Simulation summary

Task: estimate the HSE06+D3 result for thiourea (thiocarbamide) (space group Pnma) (under 8 GPa pressure).
Answer: theoretical lowest direct band-gap energy E_dir 4.119 eV

Q: What does HSE06 hybrid DFT give for alpha-quartz germanium(IV) oxide?
A: The theoretical lowest direct band-gap energy E_dir is 5.633 eV.
As measured, GeO2 (P3121) has a band gap of 6.6 eV (hexagonal, quartz type).

Q: What does HSE06 hybrid DFT give for AlIn₅As₄Sb₂ (space group Pmm2)?
A: The theoretical lowest direct band-gap energy E_dir is 0.272 eV.

Task: estimate the HSE06 hybrid DFT result for SrPbF6 (space group R-3).
Answer: theoretical lowest direct band-gap energy E_dir 6.187 eV and hole conductivity effective mass (directional harmonic mean) 1.508 m_0

Task: estimate the HSE06+D3(BJ) result for LiCdCl3 (space group C2/m).
Answer: theoretical lowest direct band-gap energy E_dir 4.861 eV

Task: estimate the LAK result for C₇H₈N₄S (space group P2₁).
Answer: theoretical lowest direct band-gap energy E_dir 3.115 eV

Q: What does GGA-PBEsol give for beta′-molybdic anhydride (under 3 GPa pressure)?
A: The theoretical lowest direct band-gap energy E_dir is 1.745 eV.
In the lab, MoO3 (orthorhombic alpha-MoO3, Pnma) shows a smallest direct gap of 3.2 eV (nanostructure, diffuse reflectance spectroscopy).

Q: What does DFT-LDA give for RbLaSe2 (space group R-3m)?
A: The theoretical lowest direct band-gap energy E_dir is 2.331 eV.

Task: estimate the HSE06 hybrid DFT result for SnSb₂O₆ (space group C2/c).
Answer: theoretical lowest direct band-gap energy E_dir 0.329 eV

Task: estimate the HSE06 hybrid DFT result for Pb₃Hg₂S₄Se (space group I4̄m2).
Answer: theoretical lowest direct band-gap energy E_dir 1.528 eV

Task: estimate the GGA-PBEsol result for SnLiNaTeO₆ (space group R3).
Answer: theoretical lowest direct band-gap energy E_dir 2.797 eV

Q: What does optB88-vdW give for carbon diselenide (space group P4₂/mnm) (under 0.5 GPa pressure)?
A: The theoretical lowest direct band-gap energy E_dir is 1.956 eV.

Task: estimate the HSE06 hybrid DFT result for Na2SrSe2 (space group P-3m1) (+2% biaxial strain in the (11-20) plane, other dimensions held).
Answer: theoretical lowest direct band-gap energy E_dir 3.160 eV, hole conductivity effective mass (directional harmonic mean) 0.720 m_0, E_strain 4.514 meV/atom and average in-plane stress (tensile positive) 1.418 GPa

Task: estimate the mTASK result for GaAl4P4Sb (space group R3m).
Answer: theoretical lowest direct band-gap energy E_dir 1.036 eV

Q: What does HSE06 hybrid DFT give for ordered In₀.₇₅Ga₀.₂₅P (space group I4̄2m)?
A: The theoretical lowest direct band-gap energy E_dir is 1.636 eV.
Measurements on In0.75Ga0.25P (P63mc) find a band gap of 1.6 eV (nanostructure, 10 K, photoluminescence assigned to band-to-band emission).

Q: What does HSE06+D3(BJ) give for Bi₄Sb₂Se₉ (space group Cm)?
A: The theoretical lowest direct band-gap energy E_dir is 0.640 eV.

Task: estimate the rSCAN result for LaBa₂SbO₆ (space group R3̄) (-0.5% isotropic strain within the (0001) plane).
Answer: theoretical lowest direct band-gap energy E_dir 4.921 eV

Q: What does HSE06 hybrid DFT give for GaAl4Sb5 (space group I-4m2)?
A: The theoretical lowest direct band-gap energy E_dir is 1.522 eV, the polycrystalline shear modulus in the Voigt-Reuss-Hill approximation is 33.43 GPa, the isotropic Young's modulus in the Voigt–Reuss–Hill (VRH) scheme is 83.56 GPa, the C11 is 105.9 GPa, the C12 is 21.39 GPa and the C13 is 39.73 GPa.
Experimentally, Al0.8Ga0.2Sb (alloy, F-43m) has a band gap of 1.49 eV (300 K, cast ingot, p-type 8.6e17 to 2.8e18 cm-3, optical).

Q: What does RS-DDH give for C16H8F6O6S2 (space group P-1) (at 6 GPa)?
A: The theoretical lowest direct band-gap energy E_dir is 3.572 eV.

Task: estimate the rev-vdW-DF2 result for Al₂Se₅ (space group C2/m) (under 3 GPa pressure).
Answer: theoretical lowest direct band-gap energy E_dir 1.568 eV

Q: What does r2SCANh give for Tl₂PtF₆ (space group P3̄m1) (+1.5% uniaxial deformation along [11̄00])?
A: The theoretical lowest direct band-gap energy E_dir is 3.614 eV and the median optical excitation energy is 8.202 eV.

Q: What does HSE06 hybrid DFT give for Ag₂BaSiS₃Se (space group Cmm2)?
A: The theoretical lowest direct band-gap energy E_dir is 1.816 eV and the hole conductivity effective mass (directional harmonic mean) is 0.505 m_0.

Task: estimate the TM result for Ag₂MgBaAs₂O₈ (space group P3̄).
Answer: theoretical lowest direct band-gap energy E_dir 2.358 eV

Q: What does TPSSh give for C₆F₈O₄ (space group P1̄) (under 6 GPa pressure)?
A: The theoretical lowest direct band-gap energy E_dir is 4.142 eV.